Cs2CuV3F12 (C2/m) by PBE+U -> net magnetic moment μ 0.1 μ_B/atom
cubic rubidium telluride (Rb2Te) (Fm-3m), lattice fixed to that of K2Te by rSCAN -> computed min. direct gap 2.777 eV
tetragonal copper gallium sulfide (CuGaS2) (P4/mmm), -2.4% axial strain along [001] at fixed cross-section by LDA (VWN) -> computed VBM–CBM gap 0.0 eV [lab value: unstrained CuGaS2 (chalcopyrite, I-42d): band gap = 2.4 eV]
ordered Sb2Se1.5Te1.5, atomically thin sheet by DFT (PBE) -> computed VBM–CBM gap 0.6 eV